NaNiRhAs2 [I-4m2], no spin / DFT (r2SCAN) / volume: 17.1 Å³/atom
CsFeO2 [Cc] / PBE+U / largest atomic moment: 3.56 μB / magnetisation: 0.00 T / lead of parallel spins over the best other order: -394 meV per magnetic atom [lab value: CsFeO2 (Pbca): ordered moment = 3.9 μB (for Fe, neutron powder diffraction)]
Li3SbS4 [Pmn21] / DFT (r2SCAN) / volume: 21.9 Å³/atom
LaPd2Pt3 [P6/mmm] / DFT (r2SCAN) / formation energy: -0.78 eV/atom
Na2MnWO6 [Fm-3m] / DFT (r2SCAN) / formation energy: -2.18 eV/atom
TlBiTe2 [P63/mmc] / HSE06 with spin-orbit coupling / calculated band gap: 0.00 eV
BaCd2Sb2 [P-3m1] / DFT (r2SCAN) / shear modulus: 20 GPa / Young's modulus: 51 GPa
Th3PbN [Pm-3m] / DFT (r2SCAN) / formation energy: -0.81 eV/atom
LiCuZr2S4 [C2/m] / DFT (r2SCAN) / formation energy: -1.47 eV/atom
Li2CrO3 [Fddd] / hybrid DFT (HSE06) / largest atomic moment: 1.65 μB / magnetisation: 0.00 T / lead of parallel spins over the best other order: -8 meV per magnetic atom
SrRuO3 [I4/mmm] / DFT (r2SCAN) / magnetic moment: 0.40 μB/atom [lab value: SrRuO3 (Pnma): saturation moment per atom = 0.32 μB]
NdMnO3 [Pnma] / r2SCAN+U / density: 6.79 g/cm³ / energy above competing phases: -60 meV/atom
Co2ReO6 [P42/mnm] / a test of r2SCAN's magnetic order (no splitting calculated) / mean altermagnetic splitting in HSE06: 0.000 eV
CsRbO [P21/m] / DFT (r2SCAN) / volume: 28.7 Å³/atom
quartz-type BeF2 [P3121] / DFT (PBE) / density: 2.18 g/cm³ / energy above competing phases: -1922 meV/atom / cohesive energy: 5.27 eV/atom [lab value: BeF2 (amorphous, glass): density = 1.982 g/cm³; BeF2 (phase not stated): cohesive energy = 5.13 eV per atom (heats of formation)]
NdHfN2 [R-3m] / DFT (PBE) / bulk modulus: 195 GPa
TaSbO4 [C2/c] / DFT (PBE) / magnetic moment: 0.00 μB/atom
AsTeCl [Amm2] / hybrid DFT (HSE06) / calculated band gap: 1.44 eV
SbBr2F [Ama2] / r2SCAN+D4 / density: 4.32 g/cm³ / energy above competing phases: 23 meV/atom
Y2Ni8Be9 [R-3m] / DFT (r2SCAN) / calculated band gap: 0.00 eV
LaBiO2Te [Pnma] / DFT (r2SCAN) / magnetic moment: 0.00 μB/atom
BaZnSe2 [P3121] / DFT (r2SCAN) / density: 4.89 g/cm³ / energy above competing phases: 67 meV/atom / cohesive energy: 3.70 eV/atom
orthorhombic BaCu2Se2 / r2SCAN+rVV10 / density: 6.59 g/cm³ / energy above competing phases: -6 meV/atom / cohesive energy: 4.24 eV/atom
HgCoMn2Se4 [Pmn21] / DFT (r2SCAN) / magnetic moment: 0.88 μB/atom
Cs2TlFeF6 [Fm-3m] / r2SCAN+U / largest atomic moment: 4.08 μB / magnetisation: 0.00 T / lead of parallel spins over the best other order: -4 meV per magnetic atom
Na2Co3Ni9As7 [P-6] / DFT (r2SCAN) / volume: 13.4 Å³/atom
Co3Se4O10Cl2 [C2/m] / r2SCAN+rVV10 / formation energy: -0.96 eV/atom
Hf3N3SeCl [R-3m] / r2SCAN+rVV10 / magnetic moment: 0.00 μB/atom
CuCrZrSe4 [P4122] / r2SCAN+rVV10 / magnetic moment: 0.00 μB/atom
Li4NbSe2Br3 [P-6m2] / HSE06+D3 / magnetic moment: 0.00 μB/atom
Ag3Au2In5Se10 [Cm] / r2SCAN+rVV10 / bulk modulus: 34 GPa
PtBr4 [P21/c] / r2SCAN+rVV10 / magnetic moment: 0.00 μB/atom